CuAu-ordered GaAlN2 (P-4m2), at 12 GPa | GGA-PBEsol | density ρ 5.011 g cm⁻³ | mean NN distance 1.874 Å | shortest interatomic distance involving Ga 1.912 Å
Pd2Co3 (R-3m) | MEAM (force field) | arithmetic mean of the Voigt and Reuss shear moduli 94.40 GPa | VRH Young's modulus 251.6 GPa | C11 339.2 GPa | C12 169.0 GPa | C13 202.3 GPa | C33 471.6 GPa
TaMoS₂Se₂ (P3m1) | LAK | density of states within about 0.2 eV of the Fermi energy 0.398 states/eV per atom
LiNbO₃ (lithium niobate) (C2/m) | DFT-LDA | V/N 11.7 Å³ per atom [measured: LiNbO3 (R3c): volume = 10.62 Å³/atom (293 K, diffraction)]
hexagonal barium chloride, -1% uniaxial strain along [0001] | GGA-PBE | theoretical band gap Eg 4.54 eV
GeS₂ (germanium disulfide) (P4₂/nmc) | PET-MAD-S 1.6 (machine-learned potential) (remark: doubtful: it includes the strain energy of another functional's geometry) | relative total energy (I4̄2d phase taken as zero) 28.27 meV per atom
GaAlPAs (Pmm2), +0.5% biaxial strain in the (001) plane | GFN1-xTB (tight binding) | E_strained − E_unstrained 0.335 meV per atom | avg. in-plane stress (+ = tension) 0.463 GPa
ScInN2 (R-3m), +1% biaxial strain in the (0001) plane | GGA-PBEsol | theoretical Eg^dir 2.362 eV
zinc aluminate spinel (Fd3̄m), -0.8% uniaxial strain along [001] | GGA-PBE | theoretical band gap Eg 3.85 eV
BiNbO4 (Pnna) | RPBE (remark: doubtful: it includes the strain energy of another functional's geometry) | heat of formation -1.97 eV/atom
Ga₂AlSbAs₂ (Cm), -1% biaxial strain in the (001) plane | r²SCAN (remark: doubtful) | electron effective mass 0.08 m_0
NiAl₂ (P3̄m1) | MEAM (force field) (remark: without LO-TO splitting) | maximum zone-center phonon frequency (no LO-TO splitting) 314 cm^-1